Calculated properties

D022 vanadium trialuminide (space group I4/mmm, tetragonal)
functional: rev-vdW-DF2
cell volume per atom: 14.6 A^3/atom

wurtzite cadmium monosulfide
functional: r²SCAN+rVV10, harmonic
remark: without LO-TO splitting
maximum zone-center phonon frequency (no LO-TO splitting): 300 cm-1
expt.: CdS (F-43m): highest zone-centre phonon = 246 cm⁻¹ (film, 4.1 nm, 100 K, in situ resonant Raman)

3C-carborundum (space group F-43m, cubic)
functional: PET-OMAD, Reuss's bound at 300 K, on a structure that the potential relaxed and DFT didn't
bulk modulus K: 207 GPa
expt.: bulk modulus = 224 GPa (β (cubic))

hexagonal phosphoric anhydride
functional: HSE06
remark: it relaxed far from the starting structure
cell volume per atom: 18.3 A^3/atom
expt.: volume = 14.48 Å³/atom (diffraction)

alpha-dibismuth trimolybdenum dodecaoxide, at the r2SCAN geometry
functional: r²SCAN with independent particles and HSE06's gap, where absorption reaches 1 per μm
calculated E_g,opt: 3.71 eV
expt.: band gap = 2.88 eV

Ba2SmInTe5 (space group Cmc21)
functional: LDA
a: 4.491 Å
unit-cell edge length b: 19.835 Å
lattice constant c: 13.771 Å
expt.: a = 4.535, b = 20.151, c = 14.086 Å (153 K, diffraction, on the paper's own axes)

iron disilicide (FeSi2) (space group Cmce, orthorhombic)
functional: MS2
net magnetic moment μ: 0.00 μ_B/atom

portlandite (calcium dihydroxide)
functional: r2SCAN
cell volume per atom: 10.7 A^3/atom
expt.: volume = 10.97 Å³/atom (298 K, diffraction)